Task: estimate the r2SCAN+SOC result for ZnTiZr [P4/nmm, #129].
Answer: V/N 18 Å^3/atom

Q: What does MS-PBEl give for TiZrCrMo3 [R3m]?
A: The V/N is 17 Å^3/atom.

Q: What does PET-OMat-S (machine-learned potential) give for Hf$_{2}$N$_{2}$Se [Immm, #71]?
A: The V/N is 18 Å^3/atom.

Task: estimate the rigid-ion Morse (force field) result for Mg$_{2}$SiO$_{4}$ [Fddd, #70].
Answer: V/N 11 Å^3/atom
In experiments on Mg2SiO4 (Pnma), the volume is 10.34 Å³/atom (296 K, diffraction).

Q: What does hybrid DFT (HSE06) give for stannite SnCdAg$_{2}$S$_{4}$?
A: The V/N is 25 Å^3/atom.

Task: estimate the r2SCAN+SOC result for Ba3RaF8 [Pm-3m].
Answer: V/N 20 Å^3/atom

Task: estimate the DFT (r2SCAN) result for Cu$_{2}$AgTa [P4/mmm, #123].
Answer: V/N 15 Å^3/atom

Q: What does PET-MAD-S 1.6 (machine-learned potential) give for AlIn$_{2}$PAs$_{2}$ [P3m1, #156]?
A: The V/N is 26 Å^3/atom.

Q: What does hybrid DFT (HSE06) give for K$_{2}$RbF$_{3}$ [Immm, #71]?
A: The V/N is 22 Å^3/atom.

Task: estimate the hybrid DFT (HSE06) result for Hf$_{6}$N$_{2}$O [P-31m, #162] (pressurized to 7.5 GPa).
Answer: V/N 15 Å^3/atom

Q: What does DFT (r2SCAN) give for AgRbSi$_{2}$ [P4/mmm, #123]?
A: The V/N is 46 Å^3/atom.

Task: estimate the DFT (r2SCAN) result for Mn3Pt [Pm-3m] (remark: doubtful).
Answer: V/N 15 Å^3/atom